DFT results

hexagonal Hf3TlC2 (hafnium thallium carbide) [#194]
functional: PBEsol
volume: 15.7 Å³/atom

gamma-Be2BO3F
functional: r²SCAN
volume: 10.1 Å³/atom
experimental value: Be2BO3F (C2/c): volume = 10.13 Å³/atom (diffraction)